crystal & space group & case & method & calculated electronic band gap [eV] & measured \\
\hline
Lu2MoO6 & C2/c, monoclinic & - & HSE06 hybrid DFT & 3.19 & - \\
Ge5Te6 & C2 & - & HSE06 hybrid DFT & 0.39 & - \\
GeO4Ti & P-421m, tetragonal & - & DD-r2SCANH with spin-orbit coupling & 3.69 & - \\
As4BeGe2Hg & I-4, tetragonal & - & HSE06 hybrid DFT & 0.82 & - \\
AgPd3S4 & Pm-3n, cubic & - & r2SCAN meta-GGA & 0.00 & - \\
In12Sb3AsO28 & C2/m & - & HSE06 hybrid DFT & 2.37 & - \\
La2MoO6 & I-42m, tetragonal & - & r2SCAN meta-GGA & 3.97 & band gap 3.65 eV (powder, absorption edge from reflection spectrum) \\
stannite Cu2HgSnTe4 & - & - & HSE06 hybrid DFT & 0.39 & - \\
hexagonal antiperovskite Ba3NSb & - & - & QSGW & 1.98 & - \\
ordered CdSiAs0.5P1.5 & P-4, tetragonal & - & HSE06 hybrid DFT & 1.88 & - \\
Sc6Sb5Te & C2/m & - & r2SCAN meta-GGA & 0.00 & - \\
defect chalcopyrite Al2CdS4 & - & start: r²SCAN & GW (G0W0 from r2SCAN) & 4.60 & band gap 4.2 eV (tetragonal, approximate) \\